Calculated properties

| compound | symmetry | theory | result | experiment |
|---|---|---|---|---|
| Ag<sub>3</sub>Ni<sub>5</sub> | Cmmm, no. 65 | DFT-PBEsol | DOS near E<sub>F</sub> (about ±0.2 eV) 1.341 states/eV per atom; spin polarisation in the vicinity of the Fermi level -66.96 %; maximum local spin moment 0.505 μB | - |
| Cu2ZnSnSe4 | I-42m | PET-OMat-S (machine-learned potential) | E<sub>f</sub> -0.39 eV atom⁻¹ | Cu2ZnSnSe4 (I-4): formation enthalpy = -392 kJ/mol (calorimetry of direct synthesis from the elements) |